{"compound": "LiNa2CuTe2", "space_group": "P-6m2", "method": "r2SCAN+D3(BJ)-ATM", "energy of formation [eV/atom]": -0.85}
{"compound": "AgInTe2", "space_group": "R3m", "method": "DFT-LDA", "remark": "doubtful: it includes the strain energy of another functional's geometry", "energy of formation [eV/atom]": -0.02, "expt.": "AgInTe2 (I-42d): formation enthalpy -115.1 kJ/mol (powder, 298 K, solid-state EMF at 420-489 K)"}
{"compound": "Sr2BiNbO6", "space_group": "P4/mmm", "method": "DFT (PBE)", "energy of formation [eV/atom]": -2.28}
{"compound": "AuTlTe2", "space_group": "I-4m2", "method": "r2SCAN+rVV10", "remark": "doubtful: it includes the strain energy of another functional's geometry", "energy of formation [eV/atom]": -0.02}
{"compound": "RbNaO", "space_group": "P4/nmm", "method": "DFT-LDA", "energy of formation [eV/atom]": -1.06}
{"compound": "Mn6AlSn", "space_group": "P-6m2", "method": "DFT (PBE)", "remark": "not the ground state", "energy of formation [eV/atom]": 0.06}
{"compound": "zinc-blende HgO", "method": "DFT (PBEsol)", "energy of formation [eV/atom]": -0.23, "expt.": "HgO (Pnma): formation enthalpy -21.6 kcal/mol (yellow form)"}
{"compound": "TiWO5", "space_group": "Amm2", "method": "DFT (PBEsol)", "remark": "doubtful: it includes the strain energy of another functional's geometry", "energy of formation [eV/atom]": -2.53}
{"compound": "half-Heusler HfNiSi", "method": "DFT (PBEsol)", "energy of formation [eV/atom]": -0.84}
{"compound": "Bi3SbS6", "space_group": "R-3m", "method": "PBE+D3(BJ)", "energy of formation [eV/atom]": -0.45}
{"compound": "NdFeSnGe", "space_group": "Immm", "method": "DFT (PBE)", "energy of formation [eV/atom]": -0.34}
{"compound": "GeBi4Te7", "space_group": "P-3m1", "method": "PET-OMAD-S (machine-learned potential)", "remark": "doubtful: it includes the strain energy of another functional's geometry", "energy of formation [eV/atom]": -0.20, "expt.": "formation enthalpy -191 kJ/mol (quantitative DTA)"}
{"compound": "CsSnI2Br perovskite", "space_group": "P4/mmm", "method": "MACE-MPA-0 (machine-learned potential)", "energy of formation [eV/atom]": -1.20}
{"compound": "In2GaPAs2", "space_group": "Imm2", "method": "DFT-LDA", "energy of formation [eV/atom]": -0.24}
{"compound": "Ru3Ir", "space_group": "Pmm2", "method": "DFT (PBEsol)", "energy of formation [eV/atom]": -0.05}
{"compound": "Mg6PAs3", "space_group": "R-3m", "method": "SevenNet-0 (machine-learned potential)", "energy of formation [eV/atom]": -0.51}
{"compound": "Sn3Ge3Si2", "space_group": "P3m1", "method": "PBEsol+SOC", "remark": "doubtful: it includes the strain energy of another functional's geometry", "energy of formation [eV/atom]": 0.10}
{"compound": "GaAlAsSb", "space_group": "R3m", "method": "PET-OMat-S (machine-learned potential)", "energy of formation [eV/atom]": -0.24}
{"compound": "Au2O3I", "space_group": "R-3m", "method": "DFT (PBE)", "remark": "doubtful: it includes the strain energy of another functional's geometry", "energy of formation [eV/atom]": 0.22}
{"compound": "B2 CdAu", "space_group": "Pm-3m", "method": "DFT (PBEsol)", "energy of formation [eV/atom]": -0.20, "expt.": "formation enthalpy -37.8 kJ/mol"}
{"compound": "Pt2Ge", "space_group": "P63/mmc", "method": "TPSS", "remark": "doubtful: it includes the strain energy of another functional's geometry", "energy of formation [eV/atom]": -0.25}
{"compound": "Zn3SeTe2", "space_group": "P63mc", "method": "SevenNet-l3i5 (machine-learned potential)", "energy of formation [eV/atom]": -0.53}
{"compound": "TaVCN", "space_group": "R3m", "method": "PET-OMat-S (machine-learned potential)", "energy of formation [eV/atom]": -0.80}
{"compound": "Zn3SSeTe", "space_group": "P3m1", "method": "PET-OMat-S (machine-learned potential)", "energy of formation [eV/atom]": -0.62}